{"compound": "monoclinic Ca₃Ge₂P₄", "space_group": "#14", "method": "r²SCAN, of the electrons alone, at long wavelengths", "birefringence": 0.212, "index of refraction (n)": 3.043}
{"compound": "monoclinic Al₂TeSe₂", "space_group": "#9", "method": "rev-vdW-DF2", "calculated band-gap energy [eV]": 0.9}
{"compound": "tetragonal Ca₂Bi", "space_group": "#139", "method": "r²SCAN+rVV10", "rigidity modulus [GPa]": 28, "Young's modulus (Y) [GPa]": 66}
{"compound": "rhombohedral CoNi₃Ga", "space_group": "#166", "method": "DFT (r2SCAN)", "volume per atom [Å^3/atom]": 11}
{"compound": "hexagonal Y₃CuSiSe₇", "space_group": "#173", "method": "an optimally tuned hybrid (PBE-based)", "short-range HFX fraction αSR (tuned) [%]": 32.1, "Wannier function spread (tuning orbital) [Å²]": 2.82}
{"compound": "monoclinic ordered Sc₂Se₀.₅S₂.₅", "space_group": "#12", "method": "hybrid DFT (HSE06)", "calculated Eg^dir [eV]": 0.99}
{"compound": "orthorhombic LaTiO₃(100) surface", "space_group": "#62", "method": "r²SCAN+rVV10", "workfunction [eV]": 2.9}
{"compound": "shandite-type Pd₃Tl₂S₂", "method": "r²SCAN, from the Fermi surface", "direction-averaged plasma frequency [eV]": 2.86}
{"compound": "monoclinic Ni₃Pt₂B₂(001) surface", "space_group": "#12", "system": "nonmagnetic calculation", "method": "DFT (r2SCAN)", "workfunction [eV]": 4.7}
{"compound": "monoclinic PbNb₂O₆", "space_group": "#15", "method": "r²SCAN+rVV10", "maximum acousto-optic figure of merit M2 for longitudinal waves [10⁻¹⁵ s³/kg]": 8.56, "maximum n⁷p²/(ρv) for Brillouin scattering [10⁻⁹ m² s/kg]": 384.4, "pressure derivative of the average refractive index (dn/dP) [10⁻³ per GPa]": 7.11, "highest photoelastic stress coefficient [per TPa]": 11.1}
{"compound": "Ag2HgSnTe4", "space_group": "I-42m", "system": "temperature: 300, mass of: Hg, mass: 112.4", "method": "Boltzmann equation in r²SCAN+rVV10, with Hg's mass set to 112.4", "mean phonon Γ/ω at 300 K (r2SCAN BTE, atomic mass of one species altered) [%]": 6.54, "coherence fraction κC/(κP + κC) at 300 K from r2SCAN BTE calculations with one element's mass modified [%]": 12.93, "Γ_4ph/Γ_total of heat-carrying phonons at 300 K (r2SCAN, BTE, mass of one element changed) [%]": 39.5, "mean free path Λ50 at which the normalized cumulative κ_lat reaches 0.5 (r²SCAN BTE, one element's mass modified, T = 300 K) [nm]": 21.6}
{"compound": "trigonal FeCoAl", "space_group": "#156", "method": "DFT (r2SCAN)", "maximum local magnetic moment [Bohr magnetons]": 2.81, "Js [T]": 1.10, "abs(P(EF)) [%]": 38, "FM stabilisation energy against the most favourable competing order [meV per magnetic atom]": 11}
{"compound": "hexagonal Th₆MnHg₂(10-10) surface", "space_group": "#189", "method": "DFT (r2SCAN)", "workfunction [eV]": 3.4}
{"compound": "CsPbLaF6", "space_group": "I4mm", "method": "PBE0", "volume per atom [Å^3/atom]": 19}
{"compound": "orthorhombic Rb₂Te₃", "space_group": "#62", "method": "derived from AMSET without the carriers' screening of phonons (r²SCAN's bands fitted to HSE06's, with spin-orbit coupling), and from the phonons' Boltzmann equation (r²SCAN+rVV10)", "p-type zT_max at 600 K with κ_lat extrapolated from 300 K": 0.513}
{"compound": "orthorhombic SrPd₃O₆", "space_group": "#65", "method": "r²SCANh", "calculated Eg^dir [eV]": 0.83, "ρ [g/cm³]": 7.00, "energy relative to the most stable decomposition products [meV atom⁻¹]": 9}
{"compound": "monoclinic ZnBe₂Se₃", "space_group": "#9", "method": "DFT (r2SCAN)", "ΔHf [eV per atom]": -0.9}
{"compound": "BaPbSi2O6", "space_group": "Cmcm", "experiment": "volume = 15.51 Å³/atom (296 K, diffraction)", "method": "DFT (r2SCAN)", "volume per atom [Å^3/atom]": 16}
{"compound": "ErNi4As2", "space_group": "P42/mnm", "system": "(211) surface, no spin", "method": "DFT (r2SCAN)", "γ_surf [J m⁻²]": 1.4}
{"compound": "triclinic CsSb₂S₄", "space_group": "#2", "method": "r²SCAN+rVV10", "remark": "without LO-TO splitting", "top zone-centre optical mode [1/cm]": 477}
{"compound": "BiS2", "space_group": "C2/m", "method": "Boltzmann equation in r²SCAN+rVV10", "relative coherence contribution to the lattice thermal conductivity at 300 K (BTE, r2SCAN) [%]": 11.89, "ratio of maximum to minimum directional lattice thermal conductivity at 300 K from the Boltzmann transport equation with the r2SCAN functional": 3.45, "minimum over directions of the lattice thermal conductivity κl at 300 K from r2SCAN Boltzmann transport [W/(m·K)]": 0.72, "average phonon broadening relative to mode frequency at 300 K from the BTE with the r2SCAN functional [%]": 4.28, "directionally averaged lattice thermal conductivity κL at 300 K from the r2SCAN phonon BTE [W/(m·K)]": 1.63}
{"compound": "B2 GdAl(221) surface", "method": "DFT (r2SCAN)", "workfunction [eV]": 3.4}
{"compound": "tetragonal Al₂SiTe", "space_group": "#122", "system": "temperature: 300, grain: 50, mass of: Al, mass: 69.7", "method": "Boltzmann equation in r²SCAN, with Al's mass set to 69.7", "orientation-averaged phonon thermal conductivity at 300 K from the Boltzmann transport equation using r²SCAN and a modified mass for one element [W/(m·K)]": 14.18, "lattice thermal conductivity along the most conductive direction at 300 K (BTE, r2SCAN, atomic mass of one element changed) [W/(m·K)]": 14.49, "lowest directional κL at 300 K (r2SCAN, phonon BTE, mass of one element altered) [W/(m·K)]": 13.57, "lattice thermal conductivity anisotropy κ_max/κ_min at 300 K with one element's mass changed (BTE, r2SCAN)": 1.07, "κ_lat (avg., isotopically pure, 300 K, r2SCAN-BTE, mass of one element modified) [W/(m·K)]": 14.53, "mean phonon Γ/ω at 300 K (r2SCAN BTE, atomic mass of one species altered) [%]": 0.59}
{"compound": "trigonal Sr₄Ta₂O₉", "space_group": "#165", "method": "DFT (r2SCAN)", "max. principal κL (300 K, BTE, r2SCAN) [W/(m·K)]": 2.05}